When the Sr-Au compound Sr2Au (space group I4/mcm, no. 140) is calculated with HISS, the theoretical band gap E_g is 0.00 eV.
We ran r2SCAN+rVV10 on W2S (tungsten sulfide) (space group P4/nmm, no. 129) and found that its theoretical band gap E_g is 0.00 eV.
When SiP (silicon phosphide) (space group P-3m1, no. 164) (+1% biaxial strain in the (0001) plane) is calculated with HSE06+D3(BJ), the theoretical band gap E_g is 0.99 eV. Experiment gives unstrained SiP (Cmc21) a band gap of 1.71 eV.
When K2H2TeS (space group Cm, no. 8) is calculated with GAM, the theoretical band gap E_g is 0.95 eV.
We ran AM05 on the Sr-Sc-Pt-Zn compound SrScPt2Zn (space group F222, no. 22) and found that its theoretical band gap E_g is 0.00 eV.
We ran DSH on Li3NbS3Te (space group R3m) (-2% biaxial strain in the (0001) plane) and found that its theoretical band gap E_g is 4.30 eV.
When the Ti-Mo-Pd compound TiMoPd (space group P4/nmm, no. 129) is calculated with optB88-vdW, the theoretical band gap E_g is 0.00 eV.
We ran sX-LDA on the Hf-Zr-Rh compound Hf2Zr3Rh (space group R-3m, no. 166) and found that its theoretical band gap E_g is 0.00 eV.
When ordered HgS0.75Se0.25 (space group I4/mmm, no. 139) (on the lattice of Cd4S3Se) is calculated with LAK, the theoretical band gap E_g is 0.00 eV.
When SnSi3 (space group R3m) (on the lattice of GeSi3) is calculated with SCAN, the theoretical band gap E_g is 0.00 eV.
When Pt4Cu (space group I4/m) is calculated with LDA (VWN), the theoretical band gap E_g is 0.00 eV.
We ran HSE06+D3 on montroydite (mercury(II) oxide) (+1% biaxial strain in the (001) plane) and found that its theoretical band gap E_g is 2.59 eV. In experiments on unstrained HgO (Pnma), the band gap is 1.9 eV (powder).
When Ga2Al2Te3Se3 (space group Cm) (on the lattice of Ga2Al2Te3S3) is calculated with rVV10, the theoretical band gap E_g is 0.92 eV.
We ran hybrid DFT (HSE06) on the Ca-Ti-Cu compound CaTi2Cu3 (space group P4/mmm, no. 123) and found that its theoretical band gap E_g is 0.00 eV.
We ran DFT (r2SCAN) on Nb3VFe4Sb4 (niobium vanadium iron antimonide) (space group P-43m, no. 215) and found that its theoretical band gap E_g is 0.56 eV.
We ran hybrid DFT (HSE06) on Zn2HgSTe2 (space group Imm2) and found that its theoretical band gap E_g is 1.08 eV.
When Ca3AsIBr2 (space group P4/mmm, no. 123) is calculated with hybrid DFT (HSE06), the theoretical band gap E_g is 2.25 eV.
We ran evGW0@PBEsol on SbRhF6 (space group R-3, no. 148) and found that its theoretical band gap E_g is 3.51 eV.
We ran hybrid DFT (HSE06) on Y2PdPtAu2Ag2 (space group C222) and found that its theoretical band gap E_g is 0.00 eV.
When IrSbP (space group P2_1/c, no. 14) (+3% biaxial strain in the (001) plane, other dimensions held) is calculated with DD-RSH-CAM+SOC, the theoretical band gap E_g is 0.92 eV.
We ran HISS on the Mo-Ru compound Mo2Ru (space group Cmme, no. 67) and found that its theoretical band gap E_g is 0.00 eV.
We ran HSEsol on ordered Hf0.5Zr0.5RhAs (space group R3m, no. 160) and found that its theoretical band gap E_g is 1.45 eV.
When ZrMo3CN (space group Imm2) is calculated with MS-B86bl, the theoretical band gap E_g is 0.00 eV.
When YInO3 (space group Pnma) (+1.5% shear strain between [001] and [010]) is calculated with HISS, the theoretical band gap E_g is 5.19 eV. In the lab, unstrained YInO3 (P63cm) shows a band gap of 3.8 eV (powder, diffuse reflectance edge).
When BAl3SbAs3 (space group P3m1, no. 156) is calculated with hybrid DFT (HSE06), the theoretical band gap E_g is 0.00 eV.
We ran hybrid DFT (HSE06) on BAl4Sb3As2 (space group R3m, no. 160) and found that its theoretical band gap E_g is 0.00 eV.
We ran HISS on In4AlSb5 (space group R3m) and found that its theoretical band gap E_g is 1.01 eV.
We ran RS-DDH on BaSrCa2P2O (space group I4mm, no. 107) and found that its theoretical band gap E_g is 1.65 eV.
When IrSbTe (space group P213) is calculated with mTASK, the theoretical band gap E_g is 1.19 eV.
When Ag4ZrTe3S (space group Cm, no. 8) is calculated with WC, the theoretical band gap E_g is 1.31 eV.
We ran DD-PBE0 on GeSi5C6 (space group Pmm2, no. 25) (on the lattice of SnSi5C6) and found that its theoretical band gap E_g is 2.19 eV.
We ran r2SCANh on ZrO2 (space group C2/m) and found that its theoretical band gap E_g is 5.83 eV. Experimentally, ZrO2 (phase not stated) has a band gap of 5.8 eV (indirect).